Calculated properties

MgYSn2 [P4/mmm] by r2SCAN -> lattice parameter a 4.755 Å, unit cell dimension c 4.362 Å, theoretical density 5.904 g/cc, mean nearest-neighbor separation 3.226 Å
Be2PN3 [Cmc21], pressure: 10 GPa by r2SCAN -> lattice parameter a 8.313 Å, cell parameter along the b axis 4.806 Å, unit cell dimension c 4.507 Å, theoretical density 3.357 g/cc, mean nearest-neighbor separation 1.643 Å, shortest bond length from P to its first coordination sphere 1.595 Å; vs expt.: Be2PN3 (Cmc21): a = 8.461, b = 4.878, c = 4.569 Å (powder X-ray diffraction, on the paper's own axes)
In4As3P [Cm] by r2SCAN -> lattice parameter a 15.87 Å, cell parameter along the b axis 4.277 Å, unit cell dimension c 7.400 Å, theoretical density 5.342 g/cc, mean nearest-neighbor separation 2.604 Å, conventional unit-cell parameter β 117.8 deg
MgCdSSe [P3m1], at 6 GPa by PBEsol -> lattice parameter a 4.051 Å, unit cell dimension c 6.532 Å, theoretical density 4.432 g/cc, mean nearest-neighbor separation 2.422 Å, shortest bond length from S to its first coordination sphere 2.374 Å, longest S bond length in the first coordination shell 2.468 Å
Ir3Si [I4/mcm] by r2SCAN -> lattice parameter a 5.254 Å, unit cell dimension c 7.994 Å, theoretical density 18.21 g/cc, mean nearest-neighbor separation 2.472 Å; vs expt.: a = 5.222, c = 7.954 Å (U3Si type), density 18.52 g/cm³ (SeTl type)
Si3C [P3m1], pressure: 9 GPa by r2SCAN (remark: doubtful: the cell's symmetry or starting geometry may have kept it from a lower structure) -> lattice parameter a 3.067 Å, unit cell dimension c 19.13 Å, theoretical density 3.078 g/cc, mean nearest-neighbor separation 1.987 Å, shortest bond length from C to its first coordination sphere 1.855 Å, longest C bond length in the first coordination shell 1.904 Å
Ga2AlN2As [P3m1] by r2SCAN -> lattice parameter a 3.399 Å, unit cell dimension c 8.577 Å, theoretical density 5.212 g/cc, mean nearest-neighbor separation 2.005 Å
VNbMoP3 [R3] by r2SCAN -> lattice parameter a 5.618 Å, unit cell dimension c 9.623 Å, theoretical density 6.301 g/cc, mean nearest-neighbor separation 2.445 Å, shortest bond length from Nb to its first coordination sphere 2.471 Å, longest Nb bond length in the first coordination shell 2.494 Å
In4GaAsSb4 [Imm2], pressure: 1.5 GPa by r2SCAN -> lattice parameter a 4.472 Å, cell parameter along the b axis 4.470 Å, unit cell dimension c 31.60 Å, theoretical density 5.735 g/cc, mean nearest-neighbor separation 2.713 Å, shortest bond length from In to its first coordination sphere 2.662 Å
Al3PSb2 [P3m1], pressure: 3 GPa by PBEsol -> lattice parameter a 4.123 Å, unit cell dimension c 10.15 Å, theoretical density 3.952 g/cc, mean nearest-neighbor separation 2.478 Å, shortest bond length from Sb to its first coordination sphere 2.573 Å, longest Sb bond length in the first coordination shell 2.618 Å
Ti6N [P-31m], (0001) plane strained biaxially by +1% by r2SCAN -> lattice parameter a 5.166 Å, unit cell dimension c 4.724 Å, theoretical density 4.580 g/cc, mean nearest-neighbor separation 2.079 Å, shortest bond length from Ti to its first coordination sphere 2.079 Å, longest Ti bond length in the first coordination shell 2.079 Å
Sr6ZrO8 [Fm-3m], +1.5% uniaxial deformation along [111] by r2SCAN -> lattice parameter a 10.17 Å, theoretical density 4.702 g/cc, mean nearest-neighbor separation 2.356 Å, shortest bond length from Sr to its first coordination sphere 2.538 Å, longest Sr bond length in the first coordination shell 2.584 Å, strain averaged over the two transverse directions -0.355 %
Ba2LaNbO6 [C2/m], -2% uniaxial deformation along [100] by HSE06 -> lattice parameter a 10.29 Å, cell parameter along the b axis 6.097 Å, unit cell dimension c 6.126 Å, theoretical density 6.288 g/cc, mean nearest-neighbor separation 2.172 Å, shortest bond length from La to its first coordination sphere 2.365 Å
In4Ga2P3As3 [P3m1], pressure: 4 GPa by HSE06 -> lattice parameter a 4.068 Å, unit cell dimension c 20.04 Å, theoretical density 5.298 g/cc, mean nearest-neighbor separation 2.449 Å, shortest bond length from In to its first coordination sphere 2.500 Å, longest In bond length in the first coordination shell 2.591 Å
BaSrScNbO6 [Cm], (001) plane strained biaxially by +1% by r2SCAN -> lattice parameter a 10.08 Å, cell parameter along the b axis 5.828 Å, unit cell dimension c 5.773 Å, theoretical density 5.537 g/cc, mean nearest-neighbor separation 2.147 Å, shortest bond length from Sr to its first coordination sphere 2.642 Å
SnSi3 [P3m1], -1% uniaxial deformation along [0001] by r2SCAN -> lattice parameter a 4.031 Å, unit cell dimension c 6.621 Å, theoretical density 3.617 g/cc, mean nearest-neighbor separation 2.414 Å, shortest bond length from Si to its first coordination sphere 2.349 Å, longest Si bond length in the first coordination shell 2.589 Å
SrAgO2 [P4/mmm], -0.8% uniaxial strain along [001] by r2SCAN -> lattice parameter a 4.201 Å, unit cell dimension c 3.333 Å, theoretical density 6.422 g/cc, mean nearest-neighbor separation 2.246 Å, shortest bond length from Sr to its first coordination sphere 2.681 Å, longest Sr bond length in the first coordination shell 2.681 Å
Sc2HfInC [P4/mmm], +0.5% uniaxial deformation along [110] by r2SCAN -> lattice parameter a 4.532 Å, unit cell dimension c 4.509 Å, theoretical density 7.088 g/cc, mean nearest-neighbor separation 2.447 Å, shortest bond length from In to its first coordination sphere 3.195 Å, longest In bond length in the first coordination shell 3.214 Å
MgLa2GeO6 [R-3], pressure: 5 GPa by HSE06 -> lattice parameter a 5.463 Å, unit cell dimension c 13.17 Å, theoretical density 6.889 g/cc, mean nearest-neighbor separation 1.999 Å, shortest bond length from La to its first coordination sphere 2.416 Å, longest La bond length in the first coordination shell 2.416 Å
Al2PAs [P3m1], (0001) plane strained biaxially by +1.2% by r2SCAN -> lattice parameter a 3.979 Å, unit cell dimension c 6.432 Å, theoretical density 3.010 g/cc, mean nearest-neighbor separation 2.406 Å, shortest bond length from P to its first coordination sphere 2.381 Å, longest P bond length in the first coordination shell 2.414 Å
RhAuCu4 [F-43m] by r2SCAN -> lattice parameter a 6.743 Å, theoretical density 12.00 g/cc, mean nearest-neighbor separation 2.517 Å
ZrIn2Al [I-4m2] by r2SCAN -> lattice parameter a 4.167 Å, unit cell dimension c 9.579 Å, theoretical density 6.947 g/cc, mean nearest-neighbor separation 2.946 Å
GeSi5C5Sn [P3m1], (0001) plane strained biaxially by -0.8% by r2SCAN -> lattice parameter a 3.217 Å, unit cell dimension c 16.65 Å, theoretical density 4.359 g/cc, mean nearest-neighbor separation 1.938 Å, shortest bond length from C to its first coordination sphere 1.832 Å, longest C bond length in the first coordination shell 2.199 Å
YRuO3 [Pnma], +2.4% biaxial strain in the (010) plane by PBEsol -> lattice parameter a 5.958 Å, cell parameter along the b axis 7.330 Å, unit cell dimension c 5.241 Å, theoretical density 6.906 g/cc, mean nearest-neighbor separation 2.083 Å, shortest bond length from Ru to its first coordination sphere 1.997 Å; vs expt.: YRuO3 (Pnma): a = 5.825, b = 7.554, c = 5.209 Å (300 K, synchrotron X-ray powder refinement, on the paper's own axes)
rhombohedral V2O3 by r2SCAN -> lattice parameter a 4.973 Å, unit cell dimension c 14.01 Å, theoretical density 4.976 g/cc, mean nearest-neighbor separation 1.970 Å, shortest bond length from V to its first coordination sphere 1.970 Å, longest V bond length in the first coordination shell 2.065 Å; vs expt.: a = 4.952, c = 14.003 Å (corundum, single crystal, metallic phase), density 4.87 g/cm³ (corundum, given as specific gravity)
LuScTe2BrCl [Pmm2], -1.5% biaxial strain in the (001) plane by HSE06+D3 -> lattice parameter a 3.950 Å, cell parameter along the b axis 5.816 Å, unit cell dimension c 8.146 Å, theoretical density 5.240 g/cc, mean nearest-neighbor separation 2.728 Å, shortest bond length from Lu to its first coordination sphere 2.744 Å
Bi6S2Se2Te5 [C2/m] by r2SCAN+D3(BJ) -> lattice parameter a 22.03 Å, cell parameter along the b axis 4.248 Å, unit cell dimension c 10.67 Å, theoretical density 7.259 g/cc, mean nearest-neighbor separation 2.925 Å, conventional unit-cell parameter β 104.5 deg
Ge2Si2C [R3m], (0001) plane strained biaxially by +1.2% by r2SCAN -> lattice parameter a 3.649 Å, unit cell dimension c 44.89 Å, theoretical density 4.108 g/cc, mean nearest-neighbor separation 2.148 Å, shortest bond length from Si to its first coordination sphere 1.877 Å, longest Si bond length in the first coordination shell 2.379 Å
Pb2Sn2HgS5 [Cm] by HSE06 -> lattice parameter a 7.364 Å, cell parameter along the b axis 4.208 Å, unit cell dimension c 16.80 Å, theoretical density 6.463 g/cc, mean nearest-neighbor separation 2.641 Å, conventional unit-cell parameter β 91.60 deg
zinc blende GaN by HSE06 -> lattice parameter a 4.498 Å, theoretical density 6.112 g/cc, mean nearest-neighbor separation 1.948 Å, average nearest-neighbor distance around Ga (CN = 4) 1.948 Å; vs expt.: a = 4.51 Å (cubic), density 6.095 g/cm³ (zincblende)
YRuGeSi2 [Fmm2] by r2SCAN -> lattice parameter a 5.904 Å, cell parameter along the b axis 5.907 Å, unit cell dimension c 10.08 Å, theoretical density 6.024 g/cc, mean nearest-neighbor separation 2.477 Å, average nearest-neighbor distance around Y (CN = 17) 3.252 Å
HfSnS4 [P3m1], (0001) plane strained biaxially by -1.5% by r2SCAN+D3(BJ) -> lattice parameter a 3.585 Å, unit cell dimension c 11.98 Å, theoretical density 5.298 g/cc, mean nearest-neighbor separation 2.537 Å, shortest bond length from S to its first coordination sphere 2.526 Å, longest S bond length in the first coordination shell 2.549 Å